Computed values

Q: What does PET-MAD-S 1.6 (machine-learned potential) give for NbSe5Ta (P2/m)?
A: The volume per atom is 30.5 A^3/atom.

Q: What does DFT (PBE) give for ordered Ti0.5Zr0.5Ge0.5Si1.5 (C222)?
A: The volume per atom is 16.0 A^3/atom.

Task: estimate the DFT (PBEsol) result for NiPdSi2 (Pmn21).
Answer: volume per atom 13.2 A^3/atom

Q: What does revPBE give for CaCu5 (P6/mmm)?
A: The volume per atom is 15.9 A^3/atom.

Q: What does DFT (PBEsol) give for As2Mg3P4 (P-43m)?
A: The volume per atom is 22.2 A^3/atom.

Task: estimate the SevenNet-0+D3(BJ) (machine-learned potential) result for rhombohedral Al4C3 (R-3m).
Answer: volume per atom 11.4 A^3/atom
When Al4C3 (R-3m) is measured, the volume is 11.42 Å³/atom (diffraction).

Q: What does DFT (LDA) give for zincblende BP?
A: The volume per atom is 11.3 A^3/atom.
As measured, BP (F-43m) has a volume of 11.77 Å³/atom (diffraction).

Q: What does PET-OMat-S (machine-learned potential) give for MgScInC2 (P-4m2)?
A: The volume per atom is 16.4 A^3/atom.

Task: estimate the PET-OMAD-S (machine-learned potential) result for GaAlNAs (P2221).
Answer: volume per atom 16.1 A^3/atom

Task: estimate the r2SCAN+D3(BJ) result for alpha-BeCl2.
Answer: volume per atom 21.6 A^3/atom
Measurements on it find a volume of 22.58 Å³/atom (diffraction).

Q: What does EAM (force field) give for Au2Cu5 (C2/m) (remark: doubtful: it relaxed to a cell whose proportions differ from the given one's by over 8%)?
A: The volume per atom is 12.9 A^3/atom.

Task: estimate the PBE+D3(BJ) result for ordered Ta0.75Nb0.25NBr (P3m1).
Answer: volume per atom 17.1 A^3/atom

Task: estimate the DFT (r2SCAN) result for ordered Na0.25Li0.75H (Pm-3m).
Answer: volume per atom 9.8 A^3/atom

Q: What does SevenNet-0 (machine-learned potential) give for As4CZr4 (I4/mmm)?
A: The volume per atom is 26.9 A^3/atom.

Q: What does DFT (LDA) give for rocksalt NZr (Fm-3m)?
A: The volume per atom is 11.7 A^3/atom.
In the lab, it shows a volume of 11.99 Å³/atom (diffraction).

Q: What does PBE+D3(BJ) give for Se4TaW (Pmmn)?
A: The volume per atom is 20.6 A^3/atom.

Task: estimate the PET-OMat-S (machine-learned potential) result for wurtzite ZnS (P63mc).
Answer: volume per atom 20.2 A^3/atom
In experiments on ZnS (P63mc), the volume is 19.81 Å³/atom (diffraction).

Q: What does SevenNet-l3i5 (machine-learned potential) give for ordered Mg0.5Cd0.5ZnSnO4 (C2/m)?
A: The volume per atom is 12.6 A^3/atom.

Task: estimate the DFT (r2SCAN) result for AlGa (P4/mmm).
Answer: volume per atom 16.5 A^3/atom

Task: estimate the SevenNet-l3i5 (machine-learned potential) result for Cu2Ge2Sr (I4/mmm).
Answer: volume per atom 18.9 A^3/atom

Q: What does MEAM (force field) give for FeNi (Pmmn)?
A: The volume per atom is 11.5 A^3/atom.
When FeNi (P4/mmm) is measured, the volume is 11.49 Å³/atom (diffraction).

Task: estimate the DFT (r2SCAN) result for Cs2F6Pt (Fm-3m).
Answer: volume per atom 20.5 A^3/atom

Q: What does DFT (LDA) give for GeBi2Te4 (R-3m)?
A: The volume per atom is 31.2 A^3/atom.
When it is measured, the volume is 29.61 Å³/atom (diffraction).

Q: What does rSCAN give for B2Ta (Cmmm)?
A: The volume per atom is 9.1 A^3/atom.
Measurements on B2Ta (P6/mmm) find a volume of 8.98 Å³/atom (diffraction).

Task: estimate the DFT (PBE) result for PtTi2Zn (P4mm).
Answer: volume per atom 15.8 A^3/atom

Q: What does DFT (r2SCAN) give for nantokite (ClCu)?
A: The volume per atom is 19.2 A^3/atom.
As measured, it has a volume of 19.90 Å³/atom (diffraction).

Task: estimate the PBEsol+U result for Sr2ZnTeO6 (Fm-3m).
Answer: volume per atom 12.2 A^3/atom

Task: estimate the PET-MAD-S 1.6+D3(BJ) (machine-learned potential) result for BiI6Sb (P312).
Answer: volume per atom 41.7 A^3/atom

Q: What does revPBE+D3(BJ) give for ordered Si0.5Ge2.5N4 (Pm)?
A: The volume per atom is 12.1 A^3/atom.

Task: estimate the PET-OMat-S+D3(BJ) (machine-learned potential) result for Sb2SeTe2 (R3m).
Answer: volume per atom 30.0 A^3/atom
As measured, Sb2SeTe2 (R-3m) has a volume of 30.32 Å³/atom (302 K, diffraction).

Task: estimate the DFT (PBE) result for wurtzite MgO.
Answer: volume per atom 12.1 A^3/atom
In the lab, MgO (Fm-3m) shows a volume of 9.35 Å³/atom (300 K, diffraction).

Q: What does MACE-MPA-0 (machine-learned potential) give for KO3Pd2 (R-3m)?
A: The volume per atom is 17.4 A^3/atom.
Measurements on it find a volume of 16.66 Å³/atom (293 K, diffraction).